Simulation summary

| Crystal | Space group | System | measured | Functional | Remark | Result |
|---|---|---|---|---|---|---|
| ScPd₅In₄ | P4/mmm, #123 | neutral indium antisite on the scandium site, supercell of 40 atoms | - | PBEsol | - | density of states within about 0.4 eV of the Fermi level 0.384 states/eV per atom |
| rhombohedral NdOF (0001) surface | R3̄m, #166 | 6.5 Å thick film | - | r2SCAN+SOC | doubtful: it includes the strain energy of another functional's geometry | surface energy 0.91 J/m2 |
| MgRh₂ZnGa₂ | P3̄m1, #164 | - | - | r2SCAN | - | lattice constant a 4.318 Å; lattice constant c 5.341 Å |
| 24R-SiC | R3m | - | band gap 2.73 eV (24R) | DD-r2SCANH | - | computed widest gap near the Fermi level 2.974 eV; computed gap between filled and empty levels 2.974 eV |
| MgZr2Ti | P4/mmm | - | - | r2SCAN | - | volume 21.6 Å³/atom |
| Cs₅Hg₁₉ | I4/m, #87 | gold on the mercury site (4-fold site), 1 of 19 replaced | - | r2SCAN+SOC | doubtful: it includes the strain energy of another functional's geometry | substitution energy 0.04 eV |
| WTiSi₂C₄ (112̄0) surface | P3m1, #156 | 4.7 Å thick film | - | rev-vdW-DF2 | - | work function 4.62 eV |
| Cd₄GeSe₆ | Cc, #9 | phosphorus on the selenium site (site 1 of 6), 1 of 24 replaced | - | r2SCAN | - | lattice constant a 13.03 Å; lattice constant b 7.527 Å; lattice constant c 12.97 Å; mean distance from the doped site to its 3 nearest neighbours 2.462 Å; change in volume per atom 0.233 % |
| TiAl₈ (1 0 0) surface | I4/mmm, #139 | 8.6 Å thick film | - | PBEsol | - | surface energy 1.14 J/m2 |
| NbCoAl5 | P4/mmm | - | - | HSE06 | - | computed band gap 0.00 eV |
| V₁₀Ge₇ | P3̄1m, #162 | aluminum on the germanium site (6-fold site), with 14.3% aluminum | - | LDA (VWN) | - | density of states within about 0.4 eV of the Fermi level 0.807 states/eV per atom |
| 1T-TiSe₂ | - | - | band gap 0.07 eV (1T, normal state (1x1x1), 300 K, earlier equilibrium experiments) | N12 | - | computed band gap 0.00 eV |
| SrAu4Zn6 | P-6m2 | neutral Zn-on-Au antisite (8-fold site), 33-atom cell, from the pure elements | - | r2SCAN | - | formation energy 0.66 eV |
| D024 TiPd3 | P63/mmc | Re substituting for Ti (site 2 of 2), 1 in 12 | - | PBEsol | - | density of states within about 0.4 eV of the Fermi level 0.526 states/eV per atom; spin polarisation near the Fermi level 13.76 %; net spin moment of the cell 2.86 μB; largest spin moment on one atom 1.279 μB |
| MgVO₃ (1 1 0) surface | Cmcm, #63 | 4.7 Å thick film | - | HSE06 | - | surface energy 1.28 J/m2 |
| AgInSeSO₈ | Cm, #8 | - | - | PBEsol | doubtful | hole mass (harmonic mean over directions) 3.598 m_e |
| MgLa2Y | P4mm | - | - | SevenNet-0 (machine-learned potential) | - | lowest optical phonon at the zone centre (negative if imaginary) 39.50 cm⁻¹ |
| L12 Pt₃Ag | Pm3̄m, #221 | tantalum on the platinum site, 1 of 24 replaced | - | PBEsol | - | density of states within about 0.4 eV of the Fermi level 0.755 states/eV per atom |
| Ga₃AlAs₃Sb | R3m, #160 | selenium on the arsenic site (site 2 of 3), 1 of 12 replaced | - | SCAN | doubtful: it includes the strain energy of another functional's geometry | substitution energy 0.35 eV |
| Au13Cu2 | P-1 | - | - | EAM (force field) | - | volume 16.0 Å³/atom |
| TaIr3Al2 | P4/mmm | neutral Ir vacancy (13-fold site), 24-atom cell | - | MS-B86bl | - | density of states within about 0.4 eV of the Fermi level 0.339 states/eV per atom |
| NbRhNi | Amm2 | (100) surface, 9.6 Å film | - | HSE06 | doubtful: it includes the strain energy of another functional's geometry | surface energy 2.48 J/m2 |
| Mg₁₄NiSn | Amm2, #38 | neutral tin self-interstitial, 32-site supercell, all Δμ = 0 relative to the elemental phases | - | SCAN+rVV10 | doubtful: it includes the strain energy of another functional's geometry | formation energy -0.54 eV |
| Y3PtAu2In3 | P31m | neutral H interstitial, 27-atom cell | - | LDA | - | density of states within about 0.4 eV of the Fermi level 0.473 states/eV per atom |